First-principles data

formula, space group, method, remark, result, measured
RbCl3, Pnma, hybrid DFT (HSE06), -, theoretical smallest valence-to-conduction band separation at the same k-point 4.27 eV; theoretical density 2.47 g/cc, -
Bi2Se3, C2/c, hybrid DFT (HSE06), -, theoretical smallest valence-to-conduction band separation at the same k-point 0.79 eV, "Bi2Se3 (quintuple-layer structure, R-3m): band gap = 0.3 eV (ARPES)"
Tb2CdO2Cl4, P-3m1, hybrid DFT (HSE06), 4f levels left out, theoretical smallest valence-to-conduction band separation at the same k-point 5.53 eV, -
LiMgH3, R3, hybrid DFT (HSE06), -, theoretical smallest valence-to-conduction band separation at the same k-point 5.31 eV, -
K2SeS2, Cmc2_1, r2SCAN+rVV10, -, theoretical smallest valence-to-conduction band separation at the same k-point 1.34 eV, -
chalcopyrite manganese silicon phosphide, -, hybrid DFT (HSE06), -, theoretical smallest valence-to-conduction band separation at the same k-point 2.28 eV, -
MgGa2Se2S2, R-3m, hybrid DFT (HSE06), -, theoretical smallest valence-to-conduction band separation at the same k-point 1.03 eV, -
LiBiTe2, P-3m1, rev-vdW-DF2, -, theoretical smallest valence-to-conduction band separation at the same k-point 0.99 eV, -
BaSbO2I, Cmcm, r2SCAN+rVV10, -, theoretical smallest valence-to-conduction band separation at the same k-point 3.07 eV, -
CsSb4O6I, P6/mmm, hybrid DFT (HSE06), -, theoretical smallest valence-to-conduction band separation at the same k-point 3.62 eV, -
YAl3O6, C2/m, hybrid DFT (HSE06), -, theoretical smallest valence-to-conduction band separation at the same k-point 6.78 eV, -
PdNb2O6, Immm, hybrid DFT (HSE06), -, theoretical smallest valence-to-conduction band separation at the same k-point 1.71 eV, -
Sr2Cd2P2Te, R-3m, hybrid DFT (HSE06), -, theoretical smallest valence-to-conduction band separation at the same k-point 1.56 eV, -
Cs2Tl2V2O7, P-3m1, hybrid DFT (HSE06), -, theoretical smallest valence-to-conduction band separation at the same k-point 3.46 eV; theoretical electronic band gap Eg with SOC included 3.24 eV, -
Ba3In2WO9, P-3m1, hybrid DFT (HSE06), -, theoretical smallest valence-to-conduction band separation at the same k-point 3.89 eV, -
Tl3AsO4 (thallium(I) arsenate), Imm2, hybrid DFT (HSE06), -, theoretical smallest valence-to-conduction band separation at the same k-point 3.42 eV; theoretical electronic band gap Eg with SOC included 3.10 eV, -